According to r²SCAN, a (-1 1 1) slab of HfZrO4 (space group #2) has an adsorption energy of whole H2 in r2SCAN of -0.14 eV. According to r²SCAN, a (0001) slab of Mg4Sb2O9 (space group #165) has an ionization potential of 6.14 eV. At the r²SCAN+rVV10 level, Rb2CeS3 (space group #12) shows a shear modulus of 18 GPa and a Young's modulus of 47 GPa. At the r²SCAN+rVV10 level, RbSbS3 (space group #4) shows a volume of 29.3 Å³/atom. According to r²SCAN, a (0 0 1) slab of Ag3SbO4 (space group #91) has a surface energy of 0.72 J/m2. According to r²SCAN, a (4 1 1) slab of Y4Ge3 (space group #220) has a surface energy of 1.40 J/m2. At the an optimally tuned hybrid with spin-orbit coupling level, BeTi(AsO4)2 (space group #82) shows a calculated band gap of 7.12 eV. According to r²SCAN, a (0 1 1) slab of TiSi2O6 (space group #15) has a surface energy of 1.38 J/m2. At the an estimate of Ce³⁺'s light (PBEsol ΔSCF and a learned potential's force constants, scaled to measurement) level, tetragonal LaOF shows an estimated energy of Ce³⁺'s 5d-4f emission of 3.45 eV. At the r²SCANh level, NbSb31O48 (space group #1) shows a volume of 17.0 Å³/atom. At the r²SCAN level, the (100) surface of anatase TiO2 (space group I41/amd) (on: cation) shows an adsorption energy of H2O on a metal or metalloid ion of -0.71 eV, an adsorption energy of NH3 on a metal or metalloid ion of -0.90 eV and an adsorption energy of H2O on a metal or metalloid ion less that of NH3 of 0.19 eV. According to r²SCAN, Tl2Sc2Hf2N3 (space group #164) (no spin) has a volume of 15.6 Å³/atom. At the r²SCAN+rVV10 level, a (1 0 0) slab of Ag2CdSnSe4 (space group #82) shows a surface energy of 0.54 J/m2. At the HSE level, CsKGa2O(BO3)2 (space group P-31c) shows a calculated least direct gap of 5.68 eV. According to r²SCAN+rVV10, CaSiTe3 (space group R-3) has a density of 4.68 g/cm³, an energy above competing phases of 165 meV/atom, a cohesive energy of 3.56 eV/atom and a states at Fermi level of 0.68 per eV per atom. According to HSE, Bi2MgCdZnBr12 (space group #149) has a calculated least direct gap of 3.86 eV. According to GGA-PBEsol, CePt3 (space group #221) has a formation energy of -0.93 eV/atom. At the r²SCAN+U level, SrV10O15 (space group #64) (remark: the magnetic order is undecided) shows a largest atomic moment of 1.73 μB, a magnetisation of 0.00 T and a lead of parallel spins over the best other order of -58 meV per magnetic atom. At the r²SCAN level, CaSiP2 (space group #43) shows a magnetic moment of 0.00 μB/atom. At the r²SCAN level, a (1 1 0) slab of LiPd2Sn (space group #225) shows a work function of 4.24 eV. According to r²SCAN+rVV10, Y3ZrN4 (space group #65) has a shear modulus of 146 GPa and a Young's modulus of 352 GPa. According to r²SCAN+rVV10, the (10-11) surface of NaSr3SbO6 (space group R-3c) (remark: may be polar) has a surface energy of 1.42 J/m2. According to r²SCAN, Y8Rh3Pd21 (space group #225) has a formation energy of -0.81 eV/atom. At the r²SCAN+U level, LiNi4O8 (space group #12) shows a density of 4.64 g/cm³ and an energy above competing phases of 82 meV/atom.